Calculated properties

Within RPBE, 1T-VSe$_{2}$ in P-3m1 (remark: without LO-TO splitting) is found to have an ω$_{max}$(Γ) of 322 1/cm. Within revPBE, perovskite BaZrS$_{3}$ in Pnma (remark: of the electrons alone, at long wavelengths) is found to have a RI of 3.03 and a linear birefringence of 0.0318. When TmAu3 (Pmmn) is measured, the volume is 18.83 Å³/atom (diffraction). Within optB88-vdW, TmAu$_{3}$ in Pmmn is found to have a volume of 19.6 Å3/atom. As measured, FeSiO3 (Pbca) has a bulk modulus of 101 GPa (ferrosilite, 298 K, adiabatic, Voigt-Reuss-Hill average). Within r2SCAN, Reuss's bound, as under hydrostatic pressure, FeSiO$_{3}$ orthopyroxene is found to have a bulk modulus of 84 GPa. Within vdW-DF-cx, PbFeO(BO$_{3}$) in Pnma is found to have a ΔH$_{f}$ of -1.72 eV per atom. LiGaO2 in Pna21 was studied in MS2, where its bulk modulus equals 97 GPa. In experiments on GaV4S8 (F-43m), the volume is 17.34 Å³/atom (diffraction). GaV$_{4}$S$_{8}$ in F-43m was studied in DFT-PBE, where its volume equals 17.7 Å3/atom. In experiments on BaTiSi3O9 (P-6c2), a = 6.61, c = 9.73 Å. Within r2SCAN+D3, BaTiSi$_{3}$O$_{9}$ in P-6c2 is found to have a unit-cell edge length a of 6.632 angstrom and a length of lattice vector c of 9.775 angstrom. Experiment gives Bi4Ge3O12 (I-43d) a C11 of 115.8 GPa (single crystal, 298 K) and a C12 of 27 GPa (single crystal, 298 K). Within r2SCAN+D3, eulytine-type Bi$_{4}$Ge$_{3}$O$_{12}$ is found to have an isotropic modulus of rigidity of 46.8 GPa, an E$_{iso}$ of 112 GPa, a Poisson's ratio (polycrystalline average) of 0.199, a second-order elastic constant C$_{11}$ of 128 GPa, a second-order elastic constant C$_{12}$ of 29.0 GPa and a second-order elastic constant C$_{13}$ of 29.0 GPa. Measurements on ZrAl2 (P63/mmc) find a = 5.282, c = 8.748 Å (Zn2Mg type). hexagonal Laves phase ZrAl$_{2}$ was studied in AM05, where its unit-cell edge length a equals 5.255 angstrom and its length of lattice vector c equals 8.694 angstrom. europium iron garnet (Eu$_{3}$Fe$_{5}$O$_{12}$) was studied in DFT-HSE06, where its ΔH$_{f}$ equals -2.28 eV per atom. In the lab, Ba3Ta2Se9 (P21/c) shows a volume of 28.37 Å³/atom (273 K, diffraction). Within PBE0, Ba$_{3}$Ta$_{2}$Se$_{9}$ in P2$_{1}$/c is found to have a volume of 29.3 Å3/atom. Experimentally, CuCl (F-43m) has a shear modulus of 8.9 GPa, a Young's modulus of 24.8 GPa, a Poisson's ratio of 0.396 (zincblende, Hill average from single-crystal stiffnesses, ultrasonic pulse), a C11 of 45.4 GPa (sphalerite) and a C12 of 36.2 GPa (sphalerite, 300 K). zinc-blende CuCl in F-43m was studied in r2SCAN+D4, where its isotropic modulus of rigidity equals 8.57 GPa, its E$_{iso}$ equals 24.5 GPa, its Poisson's ratio (polycrystalline average) equals 0.431, its second-order elastic constant C$_{11}$ equals 66.2 GPa, its second-order elastic constant C$_{12}$ equals 56.3 GPa and its second-order elastic constant C$_{13}$ equals 56.3 GPa. As measured, TiBr4 (Pa-3) has a volume of 35.67 Å³/atom (diffraction). TiBr$_{4}$ in Pa-3 was studied in PET-OMATPES (a learned potential that was trained on r2SCAN), at its own relaxed structure and not DFT's, where its volume equals 37.6 Å3/atom. Experimentally, CsMnBr3 (P63/mmc) has a = 7.618 Å (CsNiCl3 type). Within DFT (LDA), CsMnBr3 in P63/mmc is found to have a unit-cell edge length a of 7.334 angstrom and a length of lattice vector c of 6.141 angstrom. In the lab, V2O5 (Pmmn) shows a formation enthalpy of -373 kcal/mol (298 K). alpha-V2O5 in Pmmn was studied in DFT-HSE06, where its ΔH$_{f}$ equals -2.35 eV per atom.